formula; symmetry; system; functional; remark; result; observed
Rb4HFBr2; P2/m; -; DFT (PBEsol); -; static dielectric constant 7.3; -
In2ScN3; P3m1; -1% biaxial strain parallel to (0001); hybrid DFT (HSE06); -; calculated smallest direct gap 1.679 eV; -
CdAl4As4S; R3m; -; DFT (r2SCAN); -; formation energy -0.68 eV/atom; -
AgPt3; Cmmm; -; optB88-vdW; -; calculated band gap 0.00 eV; -
Zr4S2TeSe5; P1; -; r²SCAN+D3(BJ); -; formation energy -1.58 eV/atom; -
GaIn2Co6Cr3; Immm; -; DFT (r2SCAN); -; mean distance from Ga to its 8 nearest neighbours 2.456 Å; -
ordered Hf0.5Ti0.5Ta3Si2; Amm2; -; hybrid DFT (HSE06); -; "density of states within about 0.4 eV of the Fermi level 0.439 states/eV per atom; shear modulus (Hill average) 129.9 GPa; Young's modulus (Hill average) 323.5 GPa; highest zone-centre vibration of the computed cell 438.2 cm⁻¹; energy of mixing from HfTa3Si2 and TiTa3Si2 in the Fmm2 structure 0.438 meV/atom; Poisson's ratio (Hill average) 0.245"; -
CdAt3; C2; -; DFT-LDA; -; mean electron effective mass 0.21 m_e; -
Al5BN6; P31m; -; PET-OMat-S+D3(BJ) (machine-learned potential); -; "mean lattice thermal conductivity at 300 K 119.1 W/(m K); lattice thermal conductivity across the c axis at 300 K 115.1 W/(m K); lattice thermal conductivity along the c axis at 300 K 127.2 W/(m K); mean lattice thermal conductivity at 300 K with a single isotope of each element 119.7 W/(m K)"; -
wurtz-stannite CdCu2SiS4; -; at p = 5 GPa; AM05; -; volume 18.0 Å³/atom; CdCu2SiS4 (Pmn21) at ambient pressure: volume 19.24 Å³/atom (diffraction)
InZnCsF6; P312; -; hybrid DFT (HSE06); doubtful: it includes the strain energy of another functional's geometry; formation energy -2.69 eV/atom; -
CdMg2Zn2S2Te3; Cm; -; r²SCAN+rVV10; -; volume 27.1 Å³/atom; -
ordered Si2.5Ge1.5C; Cm; -; DFT (PBEsol); without LO-TO splitting; highest zone-center phonon frequency 742 cm-1; -
PbClI; P3m1; -; hybrid DFT (HSE06); -; calculated band gap 3.43 eV; -
ordered InP0.6Sb0.4; Imm2; -; SOGGA11; -; calculated band gap 0.00 eV; -
MgTiIrGa; F-43m; -; DFT (PBEsol); -; "elastic constant C44 116.3 GPa; Poisson's ratio (Hill average) 0.334"; -